ScHfTaO6 in P-31c, trigonal
functional: DFT-PBEsol
hole effective mass m_h* harmonically averaged over directions: 1.088 m0
modulus of rigidity (Hill average): 89.38 GPa
Hill-averaged Young's modulus: 229.8 GPa
stiffness matrix element C11: 358.1 GPa
stiffness matrix element C12: 165.8 GPa

Fe6Co in R-3m, rhombohedral, under 4.5 GPa
functional: DFT-r2SCAN
volume per atom: 11.3 Å³/atom

rutile MgF2 in P4_2/mnm, tetragonal, (110) plane strained biaxially by +3%, remaining dimensions unchanged
functional: QSGW
theoretical E_g^dir: 13.39 eV
measured: unstrained MgF2 (P42/mnm): band gap = 12.4 eV (reflectance)

W4Cr9 in R-3m, rhombohedral, (0001) plane strained biaxially by -0.8%
functional: DFT-HSE06
theoretical band gap: 0.00 eV

InGaP2 in P3m1, trigonal
functional: MACE-MPA-0 (machine-learned potential)
volume per atom: 23.9 Å³/atom

C10H6B2F4N4 in C2/m, at 2 GPa
functional: r²SCAN+D3(BJ)
volume per atom: 9.3 Å³/atom
measured: C10H6B2F4N4 (C2/m) at ambient pressure: volume = 11.02 Å³/atom (295 K, diffraction)

Cu3AuSn6 in R-3m, rhombohedral, -3% uniaxial strain parallel to [0001]
functional: DFT-r2SCAN
theoretical band gap: 0.00 eV

Au2In2Sn in P-3m1, trigonal
functional: DFT (LDA)
remark: doubtful: the k-mesh, or the interpolation on it, may be too coarse
DOS near E_F (about ±0.2 eV): 0.392 states/eV per atom